According to HSE06@PBE, Y2GeSiO7 (space group Cm, monoclinic) (+2% [001] uniaxial strain) has a calculated band gap of 6.35 eV. At the DFT-PBE level, ordered Sn0.125Si0.375Ge0.5 (space group Amm2, orthorhombic) ([100]–[001] shear strain: +2.4%) shows an elastic strain energy of 2.260 meV per atom and a tangential stress of 1.252 GPa. According to PET-OMat-S (machine-learned potential), MgPb2S2Se (space group Imm2) (-1.5% biaxial strain in the (001) plane) has an elastic strain energy of 3.453 meV per atom and a mean in-plane stress (negative in compression) of -1.492 GPa. According to PET-OMAD-S (machine-learned potential), PtAuSn8 (space group C222, orthorhombic) has a bulk modulus of 63 GPa. At the SCAN level, ordered YSc0.5In0.5N2 (space group R3m, rhombohedral) (+1% (11-20) biaxial strain) shows a calculated direct band gap of 1.843 eV. According to DFT-PBE, MnFe2Ge (space group Fm-3m, cubic) has a V/N of 11.5 A^3/atom. According to r2SCAN+D3(BJ)-ATM, HfZr3O8 (space group C222) has an average electron effective mass of 0.66 m₀. At the DFT-PBE level, Al6PAs3Sb2 (space group P3m1, trigonal) (+1.6% (10-10) biaxial strain) shows a V/N of 25.7 A^3/atom. At the r2SCAN+D3(BJ) level, In2GaP2As (space group Imm2, orthorhombic) (+0.75% (001) biaxial strain) shows a calculated direct band gap of 0.566 eV. At the r2SCAN+rVV10 level, CoPSe3 (space group R-3) (at 2 GPa) shows a mean density of states in a window of roughly ±0.2 eV centred on EF of 0.367 states/eV per atom. At the SevenNet-l3i5 (machine-learned potential) level, ordered PtGe0.25Si0.75 (space group Pmn21, orthorhombic) (+1.2% (010) biaxial strain) shows an elastic strain energy of 1.617 meV per atom and a mean in-plane stress (negative in compression) of 1.366 GPa. According to WC, TlFeO3 (space group R-3c, rhombohedral) (remark: doubtful: it includes the strain energy of another functional's geometry) has an enthalpy of formation of -0.94 eV atom⁻¹. According to GFN1-xTB (tight binding), ordered W0.5Mo0.5S2 (space group P-6m2, hexagonal) (+1% [11-20] uniaxial strain) (remark: doubtful: it relaxed to a cell whose proportions differ from the given one's by over 8%; without LO-TO splitting) has a maximum zone-center phonon frequency (no LO-TO splitting) of 442 cm^-1. At the DFT-PBE level, Zr3Sn (space group Fm-3m, cubic) (keeping the Ti3Sn lattice) shows a mean density of states in a window of roughly ±0.2 eV centred on EF of 1.066 states/eV per atom and a mean Fermi velocity ⟨vF⟩ of 3.153 10⁵ m/s. According to DFT-PBEsol, cubic GeTe (space group Fm-3m) has a V/N of 25.7 A^3/atom. When it is measured, the volume is 27.27 Å³/atom (diffraction). According to DFT-PBE, VNiSi (space group P-62m, hexagonal) (remark: not the ground state) has an enthalpy of formation of -0.55 eV atom⁻¹.